At the GGA-PBEsol level, MnP-type platinum monosilicide(001) surface (11.8 Å thick film) shows an electron work function of 4.77 eV. In experiments on PtSi (Pnma), the work function is 5.4 eV (300 K). At the GGA-PBE level, the (001) surface of pyrite-type RhSe2 [Pa-3] (12.2 Å film) shows an electron work function of 4.73 eV. At the BLYP level, C54 titanium disilicide(001) surface [Fddd, No. 70] (10.7 Å thick film) shows an electron work function of 3.36 eV. In experiments on TiSi2 (Fddd), the work function is 3.95 eV. According to WC, the (11-20) surface of TiRh [P-6m2] (7.1 Å film) has an electron work function of 4.02 eV. At the PBE+D3(BJ) level, a freestanding sheet of 3R-niobium(IV) selenide (2L) shows an electron work function of 5.53 eV. In the lab, NbSe2 (P63/mmc) shows a work function of 5.9 eV. According to DFT-LDA, W3Ge2Si4(010) surface [C2/m, No. 12] (9.1 Å thick film) has an electron work function of 4.63 eV. At the GGA-PBEsol level, the (110) surface of KHg2 [Imma] (4.3 Å film) shows an electron work function of 2.75 eV. At the GGA-PBE level, Fe2Ni3(001) surface [Immm, No. 71] (12.7 Å thick film) shows an electron work function of 4.43 eV. According to GGA-PBEsol, a sheet of YCI has an electron work function of 4.47 eV. According to DFT-LDA, a freestanding sheet of boron monoarsenide (BAs) [P63/mmc, No. 194] (3L) has an electron work function of 5.17 eV. According to GGA-PBE, a (11-20) surface slab of AuAg (t_film ≈ 9 Å, surface ∥ parent {110}_cubic, outermost Ag → Cd) has an electron work function of 4.22 eV. At the DFT-LDA level, a sheet of 3R-NbS2 [R3m] (4 layers) shows an electron work function of 6.34 eV. At the GGA-PBEsol level, LiFeP(100) surface [P4/nmm, No. 129] (9.2 Å thick film) (remark: doubtful) shows an electron work function of 4.31 eV. According to GGA-PBEsol, a (001) film of Ta3GeSi5 (about 13 Å thick ({0001} on the underlying hexagonal axes), with Sn for the outermost Si) has an electron work function of 4.23 eV. According to GGA-PBEsol, MnP-type iridium monosilicide(100) surface (5.6 Å thick film) has an electron work function of 5.24 eV. Measurements on IrSi (Pnma) find a work function of 5.08 eV (photoemission in UHV). At the WC level, the (001) surface of B20 MnSi [P213] (6.7 Å film) shows an electron work function of 4.37 eV. According to GGA-PBE, body-centered cubic molybdenum(001) surface (9.4 Å thick film) has an electron work function of 3.90 eV. In experiments on it, the work function is 4.53 eV (bcc, single crystal, (001) face). At the PBE+D2 level, a freestanding sheet of Cu2SO shows an electron work function of 5.03 eV. At the DFT-LDA level, the (100) surface of GaAl2N2As [I-4m2] (10.1 Å film) shows an electron work function of 3.94 eV. At the r2SCAN meta-GGA level, a (0001) surface slab of copper (Cu) (roughly 10 Å in thickness, outermost Cu sites occupied by Au) shows an electron work function of 4.88 eV. At the DFT-LDA level, a sheet of NbWSn2S8 [Cm] (1 layer) shows an electron work function of 6.16 eV. According to GGA-PBEsol, Si3CGe2(100) surface [Imm2, No. 44] (7.2 Å thick film) has an electron work function of 4.82 eV. According to GGA-PBE, PdNiAlBi(100) surface [Pmn21, No. 31] (8.3 Å thick film) has an electron work function of 4.34 eV. At the PBEsol+SOC level, a freestanding sheet of TaMoTeSe3 (remark: doubtful) shows an electron work function of 5.40 eV.